Formula  Space group  System  Theory  Remark  Result  experimental value
HgAg2GeSe2Te2  Fmm2  -  DFT-PBEsol  -  heat of formation -0.10 eV/atom  -
NbRuSi  P-6m2  -  BLYP  -  average DOS within approximately ±0.2 eV of the Fermi level 0.580 states/eV per atom; average Fermi velocity 4.932 10⁵ m/s  -
Mn2SrBa2O8  R-3m  +1.5% biaxial (0001) strain at constant perpendicular cell length  PBEsol+DMFT  -  largest paramagnetic-state d-shell local moment at long times 1.813 μ_B; largest instantaneous d-shell magnetic moment 2.298 μ_B  -
SnV4O2Se  P-6m2  -  DFT-HSE06  -  calculated bandgap 0.00 eV  -
Au4Sc  I4/m  +2.4% axial strain along [110] at fixed cross-section  WC  -  average DOS within approximately ±0.2 eV of the Fermi level 0.291 states/eV per atom  -
WPd2In  P4/mmm  -  DFT-r2SCAN  doubtful  average Fermi velocity 4.752 10⁵ m/s  -
ordered In0.75Al0.25P  R3m  -  MS-PBEl  -  volume per atom 24.8 Å^3/atom  -
ordered YMo0.5W0.5O4  C2  -  DFT-PBEsol  doubtful: the cell and its end members may not have kept one structure  ΔE_mix vs. C2/c YWO4 and C2/c YMoO4 -15.16 meV/atom  -
ordered Cd0.25Zn0.75Se0.75Te0.25  Cm  uniaxial [001] strain of +3%  DFT-HSE06  -  lowest zone-center optical phonon frequency (negative if imaginary) 35.89 cm-1  -
ordered AlP0.5Sb0.5  R3m  external pressure of 4 GPa  DFT-PBEsol  without LO-TO splitting  highest optical phonon frequency at Γ 442 cm-1  -
Ti2Ga  Cmcm  -  HISS+SOC  -  average DOS within approximately ±0.2 eV of the Fermi level 0.438 states/eV per atom  -
Na2K2OSe  P4mm  +1.6% biaxial (100) strain at constant perpendicular cell length  DFT-HSE06  -  calculated bandgap 2.66 eV  -
GaBAs2  P-4m2  external pressure of 9 GPa  PET-OMAD-S+D3(BJ) (machine-learned potential)  -  volume per atom 16.0 Å^3/atom  -
SrBaNBr  R3m  -  DFT-r2SCAN  -  calculated smallest direct gap 2.126 eV  -
Pd3Mg2Sb  C2/m  -  DFT-HSE06  -  volume per atom 16.6 Å^3/atom  -
Sr2YSbO6  C2/m  -  MS2  -  electron effective mass m* 0.41 m₀  -
ordered Rb0.5K0.5NaS  P4mm  -  DFT-PBEsol  -  max. Γ phonon freq. (computed cell) 235.3 cm-1; ΔE_mix vs. P4/nmm KNaS and P4/nmm RbNaS 3.256 meV/atom  -
niobium gallium carbide  R3m  -  DFT-PBEsol  -  lowest zone-center optical phonon frequency (negative if imaginary) 114.1 cm-1  -
α-lithia  -  +4.5% axial strain along [001] at fixed cross-section  r2SCAN+D4  -  lowest zone-center optical phonon frequency (negative if imaginary) 426.7 cm-1; average electronic part of the relative permittivity 2.745; orientationally averaged refractive index in the long-wavelength limit 1.657; double refraction (ne − no) -0.002  unstrained Li2O (Fm-3m): electronic permittivity = 2.68 (infrared reflectivity), refractive index = 1.644 (at 589.3 nm, 293 K)
CuAg2SbTe4  I-42m  +2% axial strain along [100] at fixed cross-section  DFT-r2SCAN  -  average DOS within approximately ±0.2 eV of the Fermi level 0.374 states/eV per atom; total energy per atom referenced to zero strain 2.223 meV/atom; uniaxial stress (tension positive) 1.099 GPa  -
Sr2CP2BrI  Cm  -  DFT (LDA)  -  average electronic part of the relative permittivity 5.021; orientationally averaged refractive index in the long-wavelength limit 2.241  -
BaNiO3  P63mc  +2% biaxial strain in the (0001) plane, other dimensions held  PET-OMat-S (machine-learned potential)  -  total energy per atom referenced to zero strain 6.486 meV/atom; average in-plane normal stress (+ tensile, − compressive) 3.537 GPa  -
CdPb4STe4  R3m  -  HSE12s+SOC  -  calculated smallest direct gap 0.319 eV; orientationally averaged effective hole mass (harmonic average) 0.101 m₀  -
CaSe2  C2/m  -  DFT-HSE06  -  calculated bandgap 0.99 eV  -